Q: What does CHGNet 0.3.0 (machine-learned potential) give for TiSO5 (Pnma) (-1% uniaxial strain along [010])?
A: The volume is 14 Å³ per atom.
In the lab, unstrained TiSO5 (Pnma) shows a volume of 12.95 Å³/atom (298 K, diffraction).

Q: What does DFT-PBE give for DyZrV2Ga2 (Amm2)?
A: The volume is 18 Å³ per atom.

Task: estimate the GFN1-xTB (tight binding) result for W2Mo2S5Se3 (P3m1) (+1.5% (0001) biaxial strain) (remark: doubtful: it relaxed to a cell whose proportions differ from the given one's by over 8%).
Answer: volume 18 Å³ per atom

Task: estimate the DFT-PBEsol result for Mo2N (dimolybdenum nitride) (I41/amd) (+0.75% [100] uniaxial strain).
Answer: volume 12 Å³ per atom
In experiments on unstrained Mo2N (I41/amd), the volume is 11.76 Å³/atom (diffraction).